First-principles data

DFT-HSE06 predicts that antiperovskite Sr3NSb in Pm-3m has a computed band-gap energy of 0.92 eV. Measurements on it find a band gap of 1.15 eV (powder, diffuse reflectance).
WC predicts that the silver lead iodide Ag2PbI4 in C2/m has a computed band-gap energy of 2.08 eV.